First-principles data

With PBEsol, we obtain for RP-structured Ba4Hf3O10 (relaxed to zero stress, I4/mmm symmetry) (remark: not checked against measurements; its symmetry isn't settled) a lowest Γ-point optical phonon frequency (34-atom cell, no LO-TO splitting) of 22 1/cm and a highest optic-mode wavenumber at the Brillouin-zone centre (cell of 34 atoms, LO–TO splitting omitted) of 813 1/cm.
With ωB97M-V//r2SCAN+rVV10, we obtain for the ligand transfer F* + BCl3 → Cl* + BFCl2, which hands Cl to a top Ca atom (originally bonded to 7 F) on CaF2(111) facet (1.52 nm² supercell) (remark: not checked against measurements) an E_ads of the reactant prior to reaction (more negative = stronger binding) of -1.33 eV, an energy change of reaction, separated reactants to products after desorption of -0.82 eV, an energy of the adsorbed products relative to the separated reactants, before desorption of -1.15 eV and an energy of the desorbed gaseous product relative to its adsorbed state of 0.33 eV.
Calculations on near-interface trivalent germanium (two Ge back bonds, one O back bond), Al2O3 on Ge(001) (0.3 Å into the Ge from interface 2, the lower (001) face of Ge against Al2O3, total charge +1, reaction: among the atoms of Ge-H + H in a bond of the channel, a step that breaks Ge-H, Ge-H, Ge-H and O-Al and forms Ge-H, Ge-Ge and O-H) with r2SCAN (remark: one path at one site in one model; not checked against measurements) yield an E(initial) w.r.t. isolated neutral DB + gas-phase H2 + hole at E_VBM(Ge) of 0.85 eV and an energy of the final state with respect to the bare neutral dangling bond, a free H2 molecule and a hole at the germanium valence band maximum of -1.21 eV.
Calculations on the reaction N2H4* → 2 NH2* on Ru(0001) precovered with 1.3 (Cp) per nm² (1.59 nm² cell) with rev-vdW-DF2 yield a N–N separation in the transition state of the bond undergoing scission of 1.83 Å, a ν_imag of the transition state (magnitude, slab frozen) of 437 1/cm, a net atomic Bader charges summed over the adsorbate in the transition state of -0.10 e and a ZPE difference between transition state and initial state of -0.09 eV.
Calculations on the gas-phase reaction Fe(acac)2 → Fe(acac) + acac (acac: acetylacetonato) with PBE0-D3(BJ) (remark: not checked against measurements; a ground state's spin is unsure) yield a bond dissociation enthalpy (BDE) at 298 K of 486.5 kJ mol⁻¹ and a molar reaction entropy Δ_rS_m at 298 K and 1 bar of 209 J/(mol K).
Calculations on RuCl3(a) → RuCl2(a) + Cl(a) on the (110) face of CsCl-prototype RuSi terminated by both Ru and Si with rev-vdW-DF2 (remark: this method puts whole depositions too far uphill) yield a reaction energy relative to isolated adsorbed species, without coadsorbate interactions of -0.17 eV.
With PBE0-D3(BJ)//ωB97X-D3(BJ), we obtain for the gas-phase reaction Zr(N(CH3)2)4 + Si(NH2)4 → Zr(NHSi(NH2)3)(N(CH3)2)3 + HN(CH3)2 (second reactant: a molecular model of an amino group; surface modeled: silicon nitride) (remark: not checked against measurements; the new group bends back onto the metal, which a surface may not allow) a ΔH_rxn at 298 K of -39.2 kJ mol⁻¹.
With rev-vdW-DF2 with spin-orbit coupling, we obtain for a 5-layer stack of WS2 in AbA BaB CbC BaB AbA stacking (anion positions in capital letters, lowest atomic plane first) (remark: not checked against measurements) a valence-band maximum (VBM) at Γ vs. vacuum above the slab of -5.377 eV, a proportion of the valence-band-edge state localised in layer 1 from the bottom of 6 %, a proportion of the valence-band-edge state localised in layer 2 from the bottom of 27 %, a proportion of the valence-band-edge state localised in layer 3 from the bottom of 34 %, a proportion of the valence-band-edge state localised in layer 4 from the bottom of 27 % and a proportion of the valence-band-edge state localised in layer 5 from the bottom of 6 %.
Measurements on Ti2O3 (R-3c) find a volume of 10.53 Å³/atom (diffraction). Calculations on Th2S3-type Ti2O3 with rev-vdW-DF2 yield a volume of 9.0 Å³/atom.
Calculations on B-doped rocksalt Al0.67Sc0.33N with 4.17% of the cation sites substituted (relaxed lattice parameters and positions (zero stress), one Al30Sc16B2N48 SQS, no configurational averaging) with r2SCAN (remark: not checked against measurements) yield a unit-cell parameter a of 4.229 Å.
Calculations on a surface O atom (bonded to H and 2 Ti, and to Ti of the adsorbate; 1.2 Å below the adsorbate-free surface's top heavy atom) beside the adsorbed product of the step O-Ti(OiPr)3* + H2O → O-Ti(OH)(OiPr)2* + iPrOH (earlier: Ti(OiPr)4 binds at O-H and loses OiPr as iPrOH) on hydroxylated anatase TiO2(001) surface (4.7 terminal OH/nm²) (coverage 0.78 × 10¹⁴ cm⁻²) with r2SCAN ΔSCF on r2SCAN+rVV10 geometries (remark: its lab check passed, but had no case like this; the real surface's full reconstruction is left out; the product may have lower forms) yield an O 1s core-electron binding energy (CEBE) from the adsorbate-free substrate's vacuum level on a scale anchored to one measured line of 537.20 eV, an EB(O 1s) − EB(substrate O 1s) of 1.55 eV, an O 1s initial-state shift vs. the substrate line of 0.39 eV and a final-state contribution to the O 1s core-level shift relative to the substrate peak of 1.16 eV.
With G0W0@r2SCAN + r2SCAN relaxation energies, we obtain for N on the O site in alpha-Al2O3 (R-3c) (remark: an unsure finite-size correction; the host's gap may be too narrow; not converged with the cell's size; not checked against measurements) a (4+/5+) charge transition level above the VBM of 1.61 eV.
With PBEsol on r2SCAN geometries, we obtain for Cu at an Ta site in a-Ta75Si25 (averaged over sites) (remark: not checked against measurements; a learned potential made the glass) an E_sub (vs. bulk Cu and bulk Ta) of 0.36 eV.
With rev-vdW-DF2, we obtain for solid Ru(C9H12)(C10H8) (C9H12 has SMILES C1=CC2CC=CC(C1)C2, C10H8 has SMILES c1ccc2ccccc2c1) (molecular crystal, sp. gr. P-1, Z(primitive) = 2) (remark: this method missed its lab check on differences between like compounds; probably too high, as the crystal has no thermal expansion or disorder) an entropy of sublimation at 298 K and 1 bar of 216 J/(mol K).
Calculations on the gas-phase reaction SeMe(NH2) → SeMe + NH2 with PBE0-D3(BJ) yield a r(Se-N), leaving ligand, reactant geometry of 1.855 Å, a total Mayer-Wiberg bond order to the leaving ligand of 0.98, a k_rel (relaxed force constant) of the bond undergoing dissociation of 278 N/m, a Bader charge of the leaving ligand in the reactant of -0.34 e and an electronic dissociation energy to unrelaxed fragments of 268 kJ mol⁻¹.
Calculations on the formation of Al(CH3CH(CH2)CH3)* and one Cl adatom from Al(CH3CH(CH2)CH3)Cl* on the Al-terminated (110) surface of γ-phase TiAl with r2SCAN+rVV10//rev-vdW-DF2 (remark: the same calculation in rev-vdW-DF2 missed its lab check; the slab's lower magnetic state isn't used) yield an activation energy from the adsorbed reactant of 0.19 eV.
Calculations on a Zn atom (bonded to 4 O; 3.61 Å from the defect) at interstitial H (charge -1; as a hydroxyl; nearest metals Zn at 2.3 Å, Ga at 2.3 Å, Ga at 2.5 Å, Ga at 3.2 Å and Zn at 3.3 Å) in amorphous Ga-Zn oxide (Ga:Zn = 1:1) with HSE06 on r2SCAN geometries (remark: such values missed their lab check; a learned potential made the glass; it may ionize in a larger cell; metals trap two of the electrons, and in HSE06 such forms are almost never as stable as charge +1; includes a lasting rearrangement of the glass; the sign means little, as η is near 1) yield a C_Q (e²qQ/h) of ⁶⁷Zn of -41.2 MHz.
With PBEsol ΔSCF on r2SCAN+rVV10 geometries, we obtain for a Mg atom (bonded to 10 C, and to O of the surface) of intact adsorbed MgCp2 on Si(100)-(2×1), with one OH and one H on each dimer, and every OH on the same side of the row (coverage 0.85 per nm²) (remark: its lab check passed, but had no case like this; its calibration, in a metal, may not carry over) a Mg 2p3/2 core-electron binding energy (CEBE) from the adsorbate-free substrate's vacuum level on a scale anchored to one measured line of 55.16 eV.
With HSE06 on r2SCAN geometries, we obtain for a Zn atom (bonded to 4 O; to 5 O without the defect; 3.44 Å from the defect) at an O vacancy (charge 0; the missing O was bonded to 2 In and 1 Zn; nearest metals In at 1.6 Å, In at 1.9 Å, Zn at 3.4 Å, Zn at 3.4 Å and Zn at 3.5 Å) in amorphous InGaZnO4 of low density (5.53 g/cm³) (remark: such values missed their lab check; a learned potential made the glass) a C_Q (e²qQ/h) of ⁶⁷Zn of -24.4 MHz.
Calculations on the reaction N-H* + MoCl5 → N-MoCl4* + HCl at a full inhibitor layer of 2,2,6,6-tetramethyl-3,5-heptanedione (enol) (bound by Hthd + NH2* → C11H19O2* + NH3; 1.7 per nm²) on a-Si3N4 with an areal density of 4.3 per nm² for NH2 and 4.3 per nm² for NH (1.16 nm² supercell, gas pressure 10 Pa) with transition-state theory on rev-vdW-DF2//r2SCAN+rVV10 (remark: not checked against measurements; a higher saddle may lie on the way; from a constrained structure, not a true saddle; its edge-sharing tetrahedra may be unusually reactive; its electronic state is in doubt; one patch of a glass that a learned potential made; the by-product is still bonded; the slab has a lower form; with estimated vibrations) yield a log10 of the net turnover frequency in s⁻¹ at 250 °C, neglecting competing reactions of -13.9, a log10 of the net turnover frequency in s⁻¹ at 400 °C, neglecting competing reactions of -11.2 and a log10 of the net turnover frequency in s⁻¹ at 550 °C, neglecting competing reactions of -9.5.
With rev-vdW-DF2, we obtain for the decomposition of adsorbed Ta(NH3)I to adsorbed Ta(NH3) and adsorbed I on the nitrogen-terminated (10-11) face of ε-TaN (remark: this method missed its lab check) an activation energy from the adsorbed reactant of 0.25 eV.
Calculations on a Zn atom (bonded to 3 O; to 4 O without the defect; 2.99 Å from the defect) at interstitial H (charge +1; as a hydroxyl; nearest metals Zn at 2.3 Å, Ga at 2.4 Å, Zn at 2.9 Å, Zn at 3.0 Å and In at 3.0 Å) in amorphous indium gallium zinc oxide with an atomic ratio of In:Ga:Zn = 2:1:1 with LAK on r2SCAN geometries (remark: such values missed their lab check; a learned potential made the glass; the structure isn't a minimum in HSE06) yield a C_Q (e²qQ/h) of ⁶⁷Zn of 41.1 MHz.
With PBEsol, we obtain for C15 ScNi2 (relaxed using the r2SCAN functional) a ballistic-limit conductance per cross-sectional area, current crossing the (001) plane of 0.497 ×10¹⁵ S/m², a ballistic-limit conductance per cross-sectional area, current crossing the (110) plane of 0.521 ×10¹⁵ S/m² and a ballistic-limit conductance per cross-sectional area, current crossing the (111) plane of 0.537 ×10¹⁵ S/m².
Calculations on interstitial Cl in intermetallic Al4Ca (I4/mmm) with PBEsol (remark: not checked against measurements; a host atom left its site as it relaxed; may depend on the cell's size) yield a ΔEf relative to the most stable Cl site (Al-rich limit set by E_f = 0 for a native defect) of 1.24 eV, a ΔEf relative to the most stable Cl site (Ca-rich limit set by E_f = 0 for a native defect) of 1.02 eV and a relative formation energy of Cl (most stable site = 0) at chemical potentials midway between the two limits of 0.76 eV.
With r2SCAN ΔSCF on r2SCAN+rVV10 geometries, we obtain for an S atom (in SH; bonded to H, and to Hf of the surface; accepting an H bond from O) of reacted H2S (split into SH (on Hf) and H (on O)) on bare monoclinic-phase HfO2 (001) substrate (coverage 0.95 × 10¹⁴ cm⁻²) (remark: its lab check passed, but had no case like this; the surface is metastable, as it has a lower form; other products may be lower) a S 2p3/2 core-electron binding energy (CEBE) from the adsorbate-free substrate's vacuum level on a scale anchored to one measured line of 167.71 eV.
With r2SCAN+rVV10, we obtain for a single W adatom on monolayer MoSe2 (remark: this method missed its lab check on metal adatoms; one such structure, met by chance) an E_ads relative to the isolated atom, incorporated or surface-restructured configuration of -4.405 eV.
Calculations on Pca2₁ ZrO2 with 6.25% Sc on cation sites, compensated by vacancies on 1.56% of O sites (uniform switching with polar-spacer interchange, (001) film, ε_biax = -2%, one quasirandom Zr30Sc2O63 cell) with r2SCAN (remark: the same calculation in r2SCAN+rVV10 missed its lab check; real films switch at far lower fields) yield a homogeneous-switching coercive field from the path's steepest slope, forward of 8.3 MV/cm and an intrinsic switching field from the maximum slope of the energy path, backward of 7.0 MV/cm.
With r2SCAN, we obtain for amorphous In-Ga-Zn oxide (In:Ga:Zn = 1:2:1) (defect-free) (remark: such values missed their lab check; a learned potential made the glass) a site-averaged absolute NQCC (C_Q) of O-17, mean across 4 quenched structures of 4.14 MHz, a mean absolute C_Q(¹⁷O), min. of 4 quenched samples of 3.98 MHz, a mean absolute C_Q(¹⁷O), max. of 4 quenched samples of 4.34 MHz, a scatter (1σ) of the mean size of the quadrupole coupling C_Q of ¹⁷O (over 4 quenched samples) of 0.16 MHz, a mean size of the quadrupole coupling C_Q of ⁶⁷Zn (mean over 4 quenched samples) of 23.3 MHz and a mean size of the quadrupole coupling C_Q of ⁶⁷Zn (lowest of 4 quenched samples) of 21.6 MHz.
Calculations on Co(cyclo-C(CHCH3)CHCHCHCH)* → Co* + cyclo-C(CHCH3)CHCHCHCH* on Co(0001) with harmonic transition-state theory on r2SCAN+rVV10//rev-vdW-DF2 (remark: the same calculation in rev-vdW-DF2 missed its lab check on barriers; its magnetic state may differ from rev-vdW-DF2's) yield a log10(kf/s⁻¹) at 200 °C of 9.9, a log10(kf/s⁻¹) at 300 °C of 10.3, a log10(kf/s⁻¹) at 400 °C of 10.6 and a base-10 logarithm of the per-site reverse rate constant in s⁻¹ at 300 °C and unit coverages of 10.7.
Calculations on the elementary step SiH3SiH2* + * → SiH3* + SiH2* on Si-terminated TaSi2(10-12) with rev-vdW-DF2 (remark: this method missed its lab check; only an estimate, as no saddle converged) yield an activation energy from the adsorbed reactant of 0.15 eV.
Calculations on an In atom (bonded to 5 O and 1 H; to 6 O without the defect; 1.96 Å from the defect) at an O vacancy holding two H (charge +2; as one H on metal and a hydroxyl; the missing O was bonded to 3 In and 1 Ga; nearest metals In at 2.1 Å, Ga at 2.1 Å, In at 2.4 Å, In at 2.6 Å and In at 3.3 Å) in amorphous indium gallium oxide with an atomic In:Ga ratio of 2:1 with r2SCAN (remark: not checked against measurements; a learned potential made the glass; without the cell's charged background, about 0.2 eV higher per unit of positive charge; with the core hole its sign may differ) yield a ΔEB(In 1s, initial state) with respect to the pristine-film In average of 0.63 eV and an initial-state In 1s core-level shift (CLS) from the same atom's binding energy in the pristine structure of 0.14 eV.
With transition-state theory on rev-vdW-DF2//r2SCAN+rVV10, we obtain for the reaction [C6H6N]* + MoO2Cl2 → Cl* + [C6H6N]MoO2Cl at a full inhibitor layer of aniline (bound by aniline + OH* → C6H6N* + H2O; 3.9 per nm²), less one molecule per cell, on amorphous Ta2O5 with 4.7 OH per nm² (1.27 nm² cell, gas at 10 Pa) (remark: not checked against measurements; one patch of a glass that a learned potential made; the slab has a lower form; with estimated vibrations) a log10[k(400 °C)/s⁻¹] for the adsorbed precursor state reacting of 7.6.